Computed values

DFT-PBEsol gives YPt₂Sn (P6₃/mmc, #194) a mean atomic volume of 19.7 Å3/atom.

DFT-r2SCAN predicts that Dy₂BC (C2/m, #12) has a mean atomic volume of 18.9 Å3/atom.

DFT-r2SCAN predicts that Zr₃Os (I4̄2m, #121) has a mean atomic volume of 20.8 Å3/atom.

DFT-r2SCAN gives hafnium disilicide (Fddd, #70) a mean atomic volume of 16.0 Å3/atom. In experiments on HfSi2 (Cmcm), the volume is 16.23 Å³/atom (diffraction).

DFT-r2SCAN gives Zn₂Al₂O₅ (R3m, #160) a mean atomic volume of 10.2 Å3/atom.

DFT-r2SCAN gives Pr2Ga2Ge (Immm) a mean atomic volume of 23.9 Å3/atom.

DFT-r2SCAN gives CeRh₄Zn₃ (R3̄m, #166) a mean atomic volume of 15.1 Å3/atom.

DFT-r2SCAN gives HfNi3Ge2 (C2/m) a mean atomic volume of 13.7 Å3/atom.

r²SCANh predicts that Sc2TeO6 (P321) has a mean atomic volume of 11.8 Å3/atom.

DFT-HSE06 gives BaGa₂O₃S (Imm2, #44) a mean atomic volume of 17.6 Å3/atom.

DFT-r2SCAN gives D023-ZrGa₃ a mean atomic volume of 17.1 Å3/atom.

DFT-r2SCAN predicts that NbRuB (Pmma, #51) has a mean atomic volume of 12.2 Å3/atom.

DFT-r2SCAN predicts that Mg₂RhGe (P6₃/mmc, #194) has a mean atomic volume of 17.3 Å3/atom.

DFT-r2SCAN gives chalcopyrite TlCuS₂ a mean atomic volume of 22.3 Å3/atom. In the lab, it shows a volume of 21.87 Å³/atom (diffraction).

DFT-r2SCAN predicts that Fe6Ge2B (P-62m) has a mean atomic volume of 11.4 Å3/atom.

r²SCAN+rVV10 predicts that MgZnS₂ (P4̄m2, #115) has a mean atomic volume of 20.9 Å3/atom.